Simulation summary

Q: What does DFT (PBE) give for argentic oxide (space group Pm3̄n)?
A: The cell volume per atom is 13.5 A^3/atom.
In the lab, AgO (C2/c) shows a volume of 13.33 Å³/atom (diffraction).

Task: estimate the r2SCAN+U result for CaMoF₆ (space group P4/mnc).
Answer: cell volume per atom 18.3 A^3/atom